{"compound": "vacancy-ordered double perovskite rubidium hexabromopalladate(IV)", "system": "(110) surface, 10.9 Å thick layer", "method": "DFT (r2SCAN)", "electron affinity [eV]": 5.86}
{"compound": "VMo2CrO6", "space_group": "R3", "system": "neutral Mo self-interstitial, 40-atom host supercell", "method": "DFT (PBEsol)", "maximum host-atom displacement Δr_max [Å]": 0.185}
{"compound": "Na5HCl4", "space_group": "R-3m", "system": "(11-20) surface, 7.8 Å thick layer", "method": "HSEsol", "electron affinity [eV]": 1.46}
{"compound": "Ca3Ni2Zn2Sb4", "space_group": "P-3m1", "system": "Al dopant on a Zn site, site fraction 1/6", "method": "DFT (PBEsol)", "electronic DOS in a window of about ±0.4 eV centered on the Fermi energy [states/eV per atom]": 0.472}
{"compound": "Ag4Cu", "system": "(0001) film, about 11 Å thick ({111} on the underlying cubic axes), with Li for the outermost Ag", "method": "DFT (PBEsol)", "electronic DOS in a window of about ±0.2 eV centered on the Fermi energy [states/eV per atom]": 0.384}
{"compound": "LaRuGe", "space_group": "P4/nmm", "system": "(100) surface, 4.3 Å thick layer", "method": "DFT (r2SCAN)", "surface energy [J m-2]": 1.21}
{"compound": "VCr2", "space_group": "I4/mmm", "system": "(001) surface, 17.2 Å film", "method": "PET-OMat-S (machine-learned potential)", "surface energy [J m-2]": 3.45}
{"compound": "La2Rh2In3", "space_group": "C2/m", "method": "r2SCAN+SOC", "remark": "doubtful: it includes the strain energy of another functional's geometry", "formation energy per atom [eV/atom]": -0.74}
{"compound": "Ti3Zn2O", "space_group": "P4132", "method": "hybrid DFT (HSE06)", "formation energy per atom [eV/atom]": -1.05}
{"compound": "LiFeCl4", "space_group": "I-4", "system": "(100) surface, 8.4 Å thick layer", "method": "DFT (r2SCAN)", "surface energy [J m-2]": 0.11}
{"compound": "MgMnHfSe4", "space_group": "Imma", "system": "neutral Hf vacancy, 28-atom supercell, referenced to the pure elements", "method": "PET-OMat-S (machine-learned potential)", "formation energy E_f [eV]": 4.76}
{"compound": "Sr5Sn2", "space_group": "C2/c", "method": "PET-OMat-S (machine-learned potential)", "formation energy per atom [eV/atom]": -0.49}
{"compound": "SnGe10Si", "space_group": "P3m1", "system": "neutral Ge vacancy (site 9 of 10), 48-atom cell, from the pure elements", "method": "r2SCAN+rVV10", "remark": "doubtful", "formation energy E_f [eV]": 2.27}
{"compound": "H8CdC4N6S4", "space_group": "P-1", "system": "neutral C vacancy (2-fold site), 46-atom host supercell", "method": "SCAN+rVV10", "total spin moment per cell [μB]": 2, "maximum site-projected spin moment [μB]": 0.741}
{"compound": "PrMnSi", "space_group": "P4/nmm", "method": "DFT (PBEsol)", "electronic DOS in a window of about ±0.2 eV centered on the Fermi energy [states/eV per atom]": 2.413, "near-E_F spin polarization [%]": 51.56, "maximum site-projected spin moment [μB]": 1.978, "experiment": "PrMnSi (Pmmn): ordered moment 2.86 μB (for Mn, 2 K, neutron powder diffraction)"}
{"compound": "ZrIr2Cu", "space_group": "P4/mmm", "system": "Au substituting for Ir, 25% Au", "method": "r2SCAN+SOC", "electronic DOS in a window of about ±0.4 eV centered on the Fermi energy [states/eV per atom]": 0.280}